Pb3Sn3Se2Te4 in Cm, neutral Pb vacancy (site 1 of 3), 36-atom cell by HSE06 hybrid DFT -> calculated widest band gap in the vicinity of the Fermi level 0.635 eV, calculated E_LUMO − E_HOMO 0.000 eV
Ca3ZnMnO6 in R-3c by r2SCAN+rVV10 (remark: not the ground state) -> calculated widest band gap in the vicinity of the Fermi level 2.667 eV, calculated E_LUMO − E_HOMO 2.667 eV
perovskite LaInO3 by vdW-DF2 -> calculated widest band gap in the vicinity of the Fermi level 2.910 eV, calculated E_LUMO − E_HOMO 2.910 eV
FrSrF3 in Pm-3m by HSE12s -> calculated widest band gap in the vicinity of the Fermi level 8.529 eV, calculated E_LUMO − E_HOMO 8.529 eV
SrTaNO2 in I4cm by SCAN -> calculated widest band gap in the vicinity of the Fermi level 1.813 eV, calculated E_LUMO − E_HOMO 1.813 eV [lab value: SrTaNO2 (tetragonal perovskite, I4/mcm): band gap 2.1 eV (powder, diffuse reflectance)]
Bi2Sb4SeTe8, neutral Se antisite on the Sb site (site 3 of 4) in a sheet, simulation box of 30 atoms by HISS -> calculated widest band gap in the vicinity of the Fermi level 0.756 eV, largest local magnetic moment (spin contribution) 0.121 Bohr magnetons
chalcopyrite ZnGeP2, Re replacing Ge, substitution level 1/8 by r2SCAN0 (remark: doubtful) -> calculated widest band gap in the vicinity of the Fermi level 1.423 eV [lab value: undoped ZnGeP2 (I-42d): band gap 2.0 eV (single crystal, absorption edge and electroreflectance)]
RbKAuSb in Amm2, Sn replacing Sb (10-fold site), substitution level 1/8 by HSE12 (remark: doubtful) -> calculated widest band gap in the vicinity of the Fermi level 0.715 eV
monazite-type LaVO4 by B1WC -> calculated widest band gap in the vicinity of the Fermi level 4.993 eV, calculated E_LUMO − E_HOMO 4.993 eV [lab value: band gap 3.5 eV (monoclinic monazite, powder)]
monoclinic LaTaO4, Sn replacing Ta, 25% Sn doping by HISS -> calculated widest band gap in the vicinity of the Fermi level 3.207 eV, calculated E_LUMO − E_HOMO 2.941 eV, cell spin magnetic moment 1 Bohr magnetons, largest local magnetic moment (spin contribution) 0.841 Bohr magnetons
MgBeSi2As4 in I-4, Ga replacing Si (site 2 of 2), substitution level 1/10 by HSE06 hybrid DFT -> calculated widest band gap in the vicinity of the Fermi level 1.779 eV, calculated E_LUMO − E_HOMO 0.000 eV
BaAs2O6 in C2/c, Sb replacing As (6-fold site), substitution level 1/8 by HSE06 hybrid DFT -> calculated widest band gap in the vicinity of the Fermi level 5.029 eV, calculated E_LUMO − E_HOMO 5.029 eV